When Rb2InGaAs2O [#8] is calculated with r²SCAN (remark: doubtful), the effective mass of electrons is 0.17 m_e.

We ran BLYP on AgAl2S4 [#111] ((001) in-plane biaxial strain of +1.5%, no out-of-plane cell relaxation) and found that its mean density of states in a window of roughly ±0.2 eV centred on E_F is 0.771 states/eV per atom, its strain energy is 2.954 meV atom⁻¹ and its average of the two in-plane principal stresses (tension taken as positive) is 1.355 GPa.

When BeNi2Si [#123] is calculated with GGA-PBEsol, the E_f is -0.51 eV atom⁻¹.

We ran HSE06+D3 on C10H16N2S2 [#2] (1 GPa) and found that its V/N is 9.1 Å3/atom.

When C6H2Cl2Te4 [#14] is calculated with rVV10, the V/N is 19.9 Å3/atom.

When RuAu2O2F4 [#12] is calculated with GGA-PBEsol, the V/N is 15.6 Å3/atom.

We ran GGA-PBEsol on MnFe3Pd [#107] and found that its V/N is 12.2 Å3/atom.

When ordered Ta0.5Nb0.5Pd3 [#11] (2 GPa) is calculated with GGA-PBEsol, the mean density of states in a window of roughly ±0.4 eV centred on E_F is 0.549 states/eV per atom.

We ran HSE on Gd3S2F4 [I4/mmm] (+1.5% uniaxial strain along [001]) and found that its V/N is 16.8 Å3/atom.

When W3VMn8 [P3m1] (+2.4% biaxial strain in the (0001) plane, other dimensions held) is calculated with TASK, the mean density of states in a window of roughly ±0.4 eV centred on E_F is 1.296 states/eV per atom.

When Cd2Zn5Te7 [#160] is calculated with PET-OMAD-S (machine-learned potential), the B_0 is 46 GPa.

We ran GGA-PBEsol on Ag2CdZn3Ga2S8 [P1] (+3% uniaxial strain along [010]) and found that its V/N is 20.9 Å3/atom.

We ran MACE-MPA-0 (machine-learned potential) on CuInSn2O6 [R3] and found that its C44 is 34.38 GPa, its Hill-averaged Poisson ratio is 0.321, its longitudinal wave speed c_L in a polycrystal is 5.120 km/s, its transverse acoustic velocity v_T in polycrystalline form is 2.627 km/s and its Debye temperature from elastic constants is 374.6 K.

In the lab, Li3TaO4 (C2/c) at ambient pressure shows a smallest direct gap of 4.85 eV (diffuse reflectance). When beta-Li3TaO4 [C2/c] (at 2.5 GPa) is calculated with r²SCAN, the calculated energy band gap is 5.07 eV.

We ran r²SCAN on Mn5Pd [#38] (keeping the Mn5Co lattice) and found that its average nearest-neighbor distance is 2.375 Å and its average distance from the Pd site to its 12 nearest neighbors is 2.485 Å.

We ran r²SCAN on SrRhAg2F8 [#119] (6 GPa) and found that its V/N is 12.8 Å3/atom.